rhombohedral Ni₃S₂ was studied in r2SCAN+rVV10, where its lattice constant a equals 5.657 Å and its lattice constant c equals 7.024 Å. As measured, it has a = 5.74, c = 7.14 Å (heazlewoodite).

alpha-MnSO₄ was studied in r2SCAN meta-GGA, where its lattice constant a equals 5.280 Å, its lattice constant b equals 8.055 Å and its lattice constant c equals 6.800 Å. Experimentally, MnSO4 (Cmcm) has a = 5.267, b = 8.046, c = 6.848 Å (diffraction, on the paper's own axes).

KIn(TeO3)2 (Pnma) was studied in vdW-DF2, where its lattice constant a equals 13.710 Å, its lattice constant b equals 6.004 Å and its lattice constant c equals 8.619 Å. In the lab, it shows a = 13.304, b = 5.834, c = 8.251 Å (298 K, diffraction, on the paper's own axes).

K₂CrO₄ (Pnma) was studied in optB88-vdW, where its lattice constant a equals 7.628 Å, its lattice constant b equals 5.848 Å and its lattice constant c equals 10.329 Å. When K2CrO4 (Pnma) is measured, a = 5.92 Å (oP28, on the paper's own axes).

Within rev-vdW-DF2, β-SeCl₄ is found to have a lattice constant a of 16.301 Å, a lattice constant b of 10.004 Å, a lattice constant c of 14.624 Å and a cell angle β of 116.73 degrees.

wolframite-type MgMoO₄ was studied in DFT (PBEsol), where its lattice constant a equals 4.696 Å, its lattice constant b equals 5.689 Å, its lattice constant c equals 4.880 Å and its cell angle β equals 90.09 degrees.

C15 CaAl2 (Fd-3m) was studied in r2SCAN+D3, where its lattice constant a equals 7.932 Å. In experiments on it, a = 8.038 Å (Cu2Mg type).

orthorhombic I was studied in HSE06 hybrid DFT, where its lattice constant a equals 8.326 Å, its lattice constant b equals 4.746 Å and its lattice constant c equals 9.833 Å. In experiments on it, a = 4.78, c = 9.77 Å (on the paper's own axes).